Calculated properties

Compound & Space group & Theory & Result & lab value \\
\hline
NiAs-type SnCu & P63/mmc & PET-OMAD-S (machine-learned potential) & cell volume per atom 18 Å^3/atom & volume 19.33 Å³/atom (diffraction) \\
β-WB & - & DFT (LDA) & density of states N(E) averaged over approximately EF ± 0.2 eV 0.398 states/eV per atom; average Fermi velocity 6.647 10⁵ m/s & - \\